At the DFT-PBE level, MgCu5O6 [P3m1] shows a mass density of 5.163 g/cc, a mean NN distance of 1.952 Å, a cell parameter a of 3.200 Å, a unit-cell edge length c of 15.88 Å and an average of the 4 shortest interatomic distances from the Cu site of 1.970 Å.
At the DFT-PBEsol level, ZnGa6SiN8 [Pm] shows a mass density of 5.829 g/cc, a mean NN distance of 1.884 Å, a cell parameter a of 5.505 Å, a unit-cell parameter b of 3.140 Å, a unit-cell edge length c of 10.28 Å and a ∠(a, c) of the conventional cell of 90.25 deg.
At the DFT-PBE level, IrRuSi2 [Pmn21] shows a mass density of 10.48 g/cc, a mean NN distance of 2.443 Å, a cell parameter a of 2.997 Å, a unit-cell parameter b of 5.744 Å, a unit-cell edge length c of 6.433 Å and an average of the 10 shortest interatomic distances from the Ru site of 2.667 Å.
According to DFT-PBEsol, Zr4CN3 [Pm-3m] (+2.4% biaxial strain in the (001) plane) has a mass density of 6.957 g/cc, a mean NN distance of 2.272 Å, a d_min(C–first shell) of 2.272 Å, a longest C bond length in the first coordination shell of 2.346 Å and a strain component in the direction normal to (001) of -0.832 %.
According to DFT-PBE, Cs4HFBr2 [Cmmm] has a mass density of 3.868 g/cc, a mean NN distance of 3.173 Å, a cell parameter a of 11.78 Å, a unit-cell parameter b of 12.43 Å, a unit-cell edge length c of 4.174 Å and an average of the 14 shortest interatomic distances from the Br site of 3.979 Å.
According to DFT-PBE, Ti6BSi2 [P-62m] has a mass density of 4.446 g/cc, a mean NN distance of 2.503 Å, a cell parameter a of 6.786 Å, a unit-cell edge length c of 3.317 Å and a mean first-shell distance ⟨R⟩ for the Ti site of 2.805 Å. Measurements on it find a = 6.801, c = 3.338 Å (diffraction).
At the r²SCAN+D3(BJ) level, TaMo3S7Te [Cm] shows a mass density of 5.925 g/cc, a mean NN distance of 2.436 Å, a cell parameter a of 25.70 Å, a unit-cell parameter b of 3.258 Å, a unit-cell edge length c of 5.633 Å and a ∠(a, c) of the conventional cell of 102.6 deg.
At the PBE+D3(BJ) level, WSSe [P-6m2] (P-6m2 ordering, 35% unlike pairs) shows a mass density of 8.780 g/cc, a mean NN distance of 2.462 Å, a cell parameter a of 3.214 Å and a unit-cell edge length c of 24.93 Å.
According to r²SCAN+D3(BJ), GeHg2SnO5 [P3m1] has a mass density of 8.543 g/cc, a mean NN distance of 2.144 Å, a cell parameter a of 3.055 Å, a unit-cell edge length c of 16.17 Å and an average of the 6 shortest interatomic distances from the Ge site of 1.979 Å.
According to DFT-PBEsol, LuLaFe4 [F-43m] has a mass density of 9.600 g/cc, a mean NN distance of 2.679 Å, a cell parameter a of 7.190 Å and an average of the 16 shortest interatomic distances from the La site of 3.015 Å.
At the DFT-r2SCAN level, AgLiTa2S6 [Cmmm] shows a mass density of 5.530 g/cc, a mean NN distance of 2.486 Å, a cell parameter a of 9.187 Å, a unit-cell parameter b of 9.211 Å, a unit-cell edge length c of 4.749 Å and an average of the 4 shortest interatomic distances from the Ag site of 2.799 Å.
At the DFT-PBEsol level, Ru4Ge3Pb [R3] shows a mass density of 11.30 g/cc, a mean NN distance of 2.500 Å, a cell parameter a of 6.910 Å, a unit-cell edge length c of 8.838 Å and an average of the 4 shortest interatomic distances from the Pb site of 2.637 Å.
According to DFT-PBEsol, NaCl-type magnesium selenide has a mass density of 4.243 g/cc, a mean NN distance of 2.724 Å, a cell parameter a of 5.448 Å and an average of the 2 shortest interatomic distances from the Mg site of 2.724 Å. Experiment gives it a density of 4.2 g/cm³ (rock salt) and a = 5.46 Å (rock salt, 300 K, X-ray diffraction).
According to DFT-PBE, yttrium(III) oxide [P21/m] has a mass density of 5.384 g/cc, a mean NN distance of 2.262 Å, a cell parameter a of 9.160 Å, a unit-cell parameter b of 3.405 Å, a unit-cell edge length c of 9.317 Å and a ∠(a, c) of the conventional cell of 106.5 deg. As measured, Y2O3 (cubic, Ia-3) has a density of 5.033 g/cm³.
At the DFT-PBEsol level, ordered MgSe0.25Te0.75 [P-4m2] shows a mass density of 3.692 g/cc, a mean NN distance of 2.714 Å, a cell parameter a of 4.477 Å, a unit-cell edge length c of 12.55 Å and an average of the 4 shortest interatomic distances from the Mg site of 2.735 Å.
According to DFT-PBE, NiTi [P4/mmm] has a mass density of 6.563 g/cc, a mean NN distance of 2.624 Å, a cell parameter a of 2.795 Å, a unit-cell edge length c of 3.451 Å and a minimum distance from Ni to any other atom of 2.624 Å. When NiTi (austenite, Pm-3m) is measured, the density is 6.45 g/cm³.